DFT results

With r2SCAN meta-GGA, we obtain for the O-site N dopant in amorphous InGaZnO (In/Ga/Zn = 1/4/1) (charge -1, as a nitride ion, with N bonded to Ga at 1.86 Å, Ga at 1.91 Å, In at 2.12 Å) (remark: a learned potential made the glass) a wavenumber of the highest harmonic normal mode of the defect in a frozen host of 699 cm⁻¹ and a q_Bader of that N of -1.60 e. Calculations on the aqueous cleavage of the Si-O bond of SiF-O at a corner of the cage Si4O6, whose other corners bear H (a cluster model of SiO2) by HF (3 further explicit waters, etchant at 1 mol/L, associative path) with LC-ωPBE-D3(BJ)/SMD//B3LYP-D4 (remark: this method missed its lab check) yield a ΔG‡(25 °C, largest rise from reactants or any earlier minimum) of 38.8 kJ mol⁻¹ and a common logarithm of the transition-state theory (TST) rate per bond per second in 1 molar etchant at 25 °C of 6.0. With PBEsol ΔSCF on HSE06 geometries, we obtain for an O atom (bonded to 3 Hf at 2.02 to 2.11 Å; 2.0 Å from the defect's centre; 3.4 Å into the amorphous HfO2 from the interface) at an O vacancy (charge +1; spin moment 1 μB; 2.7 Å into the amorphous HfO2 from the interface) in a stack of amorphous HfO2 on amorphous SiO2 (remark: atoms' shifts narrowly missed their lab check; one small model of the interface; the mean of any spin-split line; includes a wider rearrangement of the stack) an O 1s core-level shift (CLS) referenced to the same atom in the defect-free cell of 0.49 eV. Calculations on CCOH* → CCO* + H* on Ru(10-15) with RPBE//rev-vdW-DF2 (remark: not checked against measurements) yield a ΔE_rxn (species adsorbed separately) of -0.28 eV. Calculations on an In atom (bonded to 6 O; to 5 O without the defect; 3.32 Å from the defect) at interstitial H (charge +1; as a hydroxyl; nearest metals Zn at 2.3 Å, In at 2.6 Å, Ga at 2.7 Å, In at 2.7 Å and In at 2.9 Å) in amorphous In-Ga-Zn-O (In:Ga:Zn = 4:1:1) with r2SCAN meta-GGA (remark: such values missed their lab check, which had only other elements; a learned potential made the glass; includes a lasting rearrangement of the glass) yield a ¹¹⁵In quadrupolar coupling constant C_Q of 261 MHz and an electric field gradient asymmetry parameter of 0.63. Calculations on clean monoclinic HfO2(001) substrate after MoO2Cl2 adsorption (coverage 0.95 per nm², intact) with RPA+rSE@PBEsol//r2SCAN+rVV10 (remark: not checked against measurements; partly dissociated, with a bond stretched by over 18%; the surface is metastable, as it has a lower form; at best metastable, as a reacted form is lower in r2SCAN+rVV10; a bond of the surface opens) yield an adsorption energy, defined as E(adsorbate/surface) − E(surface) − E(free adsorbate) of -3.95 eV. Calculations on the B step (close-packed, with a triangular microfacet) on the (111) surface of CoSi2 (fluorite structure, unreconstructed, terrace ending in a whole Si-Co-Si layer, one layer high, from the vicinal (221) surface with terraces 10.8 Å wide, second lowest-energy edge termination in PBEsol at midway chemical potentials, whose least coordinated atom is Si with 4 neighbours, with 1 more Si atom per period than the crystal and its terraces would have) with RPBE on rescaled PBEsol geometries (remark: rough, as it depends on the slab's thickness; such dipoles came out smaller than the few measured ones) yield a step dipole per period along the edge (positive values lower the work function) of -0.007 D. Calculations on the gas-phase reaction Sc(iPr-fmd)3 → Sc(iPr-fmd)2 + iPr-fmd (iPr-fmd: N,N'-diisopropylformamidinato) with a collision-limit estimate on r2SCAN-D4//PBE0-D3(BJ) (remark: not checked against measurements) yield a log₁₀ of the upper-bound high-pressure-limit rate coefficient in s⁻¹ at 200 °C of -26.3, a log₁₀ of the upper-bound high-pressure-limit rate coefficient in s⁻¹ at 300 °C of -17.6 and a log₁₀ of the upper-bound high-pressure-limit rate coefficient in s⁻¹ at 400 °C of -11.6. With DFT-LDA, we obtain for a 4-layer stack of H-MoTe2 in AbA BcB CbC BaB stacking (sites lettered from the bottom, anions in capitals) (remark: not checked against measurements) an electrostatic potential offset of layer 2 relative to layer 1 (averaged over each layer's atoms, layers labelled from the bottom) of -51.3 mV, an electrostatic potential offset of layer 3 relative to layer 2 (averaged over each layer's atoms, layers labelled from the bottom) of -5.4 mV and an electrostatic potential offset of layer 4 relative to layer 3 (averaged over each layer's atoms, layers labelled from the bottom) of -77.3 mV. With HSE06-D3(BJ)//r2SCAN+rVV10 with a ωB97M-V cluster correction, we obtain for the etch step (*Si)SiHCl2 + H2O(g) → *SiH + SiHCl2(OH)(g) (H2O breaking the last Si-Si back bond) on Si(111), with one H on each top Si atom (1.15 nm² cell) (remark: r2SCAN+rVV10 missed its lab check on barriers) an E_a (from the adsorbed state) of 1.59 eV, a transition-state energy relative to the separated reactants of 1.41 eV, a reverse activation barrier with respect to the adsorbed final state of 2.34 eV and an overall E_a (max. rise from any state to a later one, incl. desorption) of 1.59 eV. Calculations on Zn/Ti co-substituted wurtzite AlN with cation-site fractions of 8.33% Zn and 8.33% Ti (stress-free, one quasi-random Al40Zn4Ti4N48 cell) with r2SCAN meta-GGA yield a static dielectric tensor component ε_11 = ε_22 at constant strain (3 ∥ c) of 8.78 and a static dielectric constant along c at fixed strain of 11.48. With PBE0-D3(BJ)//ωB97X-D3(BJ), we obtain for the gas-phase dissociative ionization e⁻ + Al(allyl)2 → Al(allyl)⁺ (rearranged) + allyl + 2 e⁻ (remark: not checked against measurements) a thermodynamic energy threshold E_thr at 0 K of 8.77 eV. With r2SCAN+rVV10, we obtain for a parallel bilayer of HfSe2 with its upper layer shifted 7/12 of the cell's long diagonal from AbC CaB stacking (sites lettered from the bottom, anions in capitals, AbC AbC is at 1/3) (remark: not checked against measurements) a relative stacking energy (AbC AbC taken as zero) of 27.46 meV per unit cell and an interlayer gap Δz between the interfacial atomic planes of 3.295 Å. With DFT (PBEsol), we obtain for a coherent periodic TiO2/ZrO2 multilayer in the anatase structure with (001)-oriented layers (1 and 1 cation planes in turn, stress-free, space group C2, the ideal anatase cell's axes a ≤ b, single domain at 0 K and fixed strain) (remark: the same calculation in r2SCAN+rVV10 missed its lab check; the cell is polar, so this may be a frozen ferroelectric's response) an average static permittivity ⟨ε_s⟩ of 36.4, a zero-frequency relative permittivity along the layer normal of 27.0, a static dielectric tensor component ε_aa of 41.0, an ε_b(0) of 41.0 and a static dielectric tensor component ε_cc of 27.3. With DFT-LDA, we obtain for Sc-doped antipolar orthorhombic Pbca ZrO2 with 12.5% Sc on the cation sites and 3.12% charge-compensating O vacancies on the O sites (stress-free, one quasi-random Zr28Sc4O62 cell) (remark: not checked against measurements) a shortest cell edge in the pseudocubic setting of 4.997 Å, an intermediate edge length of the pseudocubic cell of 5.057 Å and a longest pseudocubic lattice constant of 5.163 Å. Calculations on the gas-phase dissociative ionization e⁻ + Mo(iPrCp)H → MoH + iPrCp⁺ (rearranged) + 2 e⁻ with PBE0-D3(BJ)//ωB97X-D3(BJ) (remark: not checked against measurements; a ground state's spin is unsure) yield a thermodynamic energy threshold E_thr at 0 K of 9.93 eV. With RPBE on rescaled r2SCAN geometries, we obtain for a free-standing 0.39 nm thick (100) film of Ir [Fm-3m] (2 atomic layers, 300 K, current along [001]) (remark: not checked against measurements; the relaxation wasn't fully converged; functionals differ widely on its moments) a ballistic conductance per width G/W at -0.2 eV relative to the Fermi level of 12.2 G₀/nm, a ballistic conductance per width G/W at -0.1 eV relative to the Fermi level of 12.4 G₀/nm, a ballistic conductance per width G/W at +0.1 eV relative to the Fermi level of 10.7 G₀/nm and a ballistic conductance per width G/W at +0.2 eV relative to the Fermi level of 10.4 G₀/nm. Calculations on the reaction [CH2O3S]H* + RuO4 → [CH2O3S]ORuO2(OH)* at a full inhibitor layer of methanesulfonic acid (bound by MeSO3H + NH2* → CH3SO3* + NH3; 3.4 per nm²) on a-Si3N4 slab terminated by NH2 (4.3 nm⁻²) and NH (4.3 nm⁻²) (1.16 nm² cell, gas at 10 Pa) with transition-state theory on HSE06-D3(BJ)//r2SCAN+rVV10 (remark: not checked against measurements; an unconfirmed saddle; its edge-sharing tetrahedra may be unusually reactive; one patch of a glass that a learned potential made; the slab has a lower form; with estimated vibrations) yield an Arrhenius activation energy E_a with the adsorbed state as initial state, T = 250 °C of 1.64 eV, a log10 of the first-order rate constant for reaction of the adsorbed species, in s⁻¹, at 250 °C of -4.4, a decadic logarithm of the reverse reaction rate constant, k in s⁻¹, at 250 °C of -13.1 and a decadic logarithm of the reaction probability per incident molecule at 250 °C of -15.1. Calculations on a surface Ti atom (bonded to 5 N, and to O of the adsorbate; 0.5 Å above the adsorbate-free surface's top heavy atom) beside adsorbed atomic O on bare TiN(100) surface (coverage 0.86 per nm²) with PBEsol ΔSCF on r2SCAN+rVV10 geometries (remark: its lab check passed, but had no case like this; its calibration, in a metal, may not carry over; a bond of the surface opens) yield an E_B(Ti 2p3/2) (E_F = 0, calibrated to one experimental line) of 454.98 eV. With HSE06 on r2SCAN geometries, we obtain for a Ga atom (bonded to 4 O; 3.91 Å from the defect) at an O vacancy (charge +2; the missing O was bonded to 2 In and 2 Zn; nearest metals Zn at 2.2 Å, In at 2.3 Å, In at 2.4 Å, Zn at 2.5 Å and Zn at 3.4 Å) in non-crystalline InGaZnO4 (remark: such values missed their lab check; a learned potential made the glass) a gallium-71 quadrupolar coupling C_Q of 19.8 MHz. Calculations on nitrogen ingress at the (111) face of copper (2.0 N atoms/nm², from its most stable site up to 2.15 Å deep to that 2.15 to 4.3 Å deep) with RPBE on rescaled rev-vdW-DF2 geometries yield an overall activation energy (no ZPE) of 1.55 eV. With HSE06 hybrid DFT, we obtain for nitrogen atom replacing oxygen in a free-standing BiOCl monolayer (remark: one charge is never the lowest in HSE06 (negative U); such values missed their lab check) a (0/-1) acceptor level above the valence band of 0.74 eV, a (0/-1) acceptor level below the conduction band of 3.03 eV and a CTL (0/-1) w.r.t. vacuum of -7.44 eV. Calculations on Ca on Ga's site next to a vacancy of Ga in wurtzite GaN [P63mc] (in the lowest form on its migration path) with DFT (PBEsol) (remark: the pair may not be bound; a rival form or path lies close; not checked against measurements) yield a P_min (q = -4, E_F at VBM), lowest principal value of the elastic dipole tensor P_ij (P > 0 for expansion) of 15.3 eV, an intermediate principal value of the force dipole tensor (elastic dipole, positive for dilation of the crystal) in the -4 charge state, E_F at the valence band top of 16.4 eV and a largest principal elastic dipole component, q = -4, Fermi level referenced to and set at the VBM (positive sign for lattice dilation) of 23.4 eV. Calculations on the asymmetric 43.2° grain boundary (5 -8 4)/(-10 -2 1) (Σ35) in L12 Al3Lu with DFT (PBEsol) (remark: not checked against measurements) yield a GB energy of 1.03 J/m2. With HSE06 hybrid DFT, we obtain for S on As's site in CuAu-ordered GaAlAs2 [P-4m2] (an ordered alloy) (remark: this method missed its lab check) a most positive stable charge of 1 e and a lowest value of q among the stable charge states of 0.00 e. Calculations on Pd5AlI2 [I4/mmm, No. 139] (r2SCAN structure) with PBEsol + Boltzmann transport with a constant relaxation time (remark: the same calculation in r2SCAN missed its lab check on Hall coefficients for a constant mean free path; without dispersion, so weakly bound layers or chains may lie too far apart; so anisotropic that a polycrystal's value can lie far from the mean) yield a low-field ordinary Hall constant at 295 K for a field applied along the a direction (positive if hole-like) of -7.60 ×10⁻¹⁰ m³/C, a normal Hall coefficient at 295 K in a weak magnetic field parallel to c (negative for n-type conduction) of -13.9 ×10⁻¹⁰ m³/C and a directionally averaged low-field Hall coefficient R_0 at T = 295 K of -9.69 ×10⁻¹⁰ m³/C. With RPBE//rev-vdW-DF2, we obtain for SiFI3 adsorbed on the Co/Si termination of CoSi(100) (remark: the same calculation in rev-vdW-DF2 missed its lab check on binding energies) an adsorption Gibbs free energy ΔG_ads(T, p) at T = 200 °C and p = 10 Pa, harmonic approximation of 0.12 eV, an adsorption Gibbs free energy ΔG_ads(T, p) at T = 300 °C and p = 10 Pa, harmonic approximation of 0.39 eV and an adsorption Gibbs free energy ΔG_ads(T, p) at T = 400 °C and p = 10 Pa, harmonic approximation of 0.66 eV. In experiments on ZrAl2 (P63/mmc), the formation enthalpy is -147 kJ/mol (298.15 K, value recommended from a review of earlier thermodynamic measurements). Calculations on C14 ZrAl2 [P63/mmc] with RPBE//rev-vdW-DF2 yield a ΔE_f of -0.54 eV atom⁻¹. Calculations on the binding of Cl⁻ to [Mn(H2O)6]²⁺ in aqueous solution to form [MnCl(H2O)5]⁺ and H2O with ωB97M-V/SMD//B3LYP-D4 with no outer waters (remark: this method missed its lab check; the method's mean absolute error on like measurements is 8.1 log units) yield a log K for binding at 25 °C of 8.4 and a standard free energy of reaction (ΔG°_r, 25 °C) of -48.0 kJ mol⁻¹. Calculations on a Ga atom (bonded to 4 O; 3.47 Å from the defect) at an O vacancy (charge 0; the missing O was bonded to 2 Ga and 1 Zn; nearest metals Ga at 1.6 Å, Ga at 1.6 Å, Zn at 2.9 Å, Zn at 3.4 Å and Zn at 3.4 Å) in amorphous Ga-Zn oxide (Ga:Zn = 1:2) with HSE06 on r2SCAN geometries (remark: such values missed their lab check; a learned potential made the glass; includes a lasting rearrangement of the glass) yield a gallium-71 quadrupolar coupling C_Q of 20.1 MHz. With optB88-vdW//rev-vdW-DF2, we obtain for the reaction CHNH* → HCN* + H* on Si-terminated tetragonal MoSi2(112) (remark: the same calculation in rev-vdW-DF2 missed its lab check) an activation barrier relative to the adsorbed reactant of 1.00 eV. With optB88-vdW//rev-vdW-DF2, we obtain for CH3CH2NHCH3* → CH3NHCH2CH2* + H* on Ni/Si-terminated NiSi(111) (remark: not checked against measurements) a ΔE_rxn (species adsorbed separately) of -0.49 eV.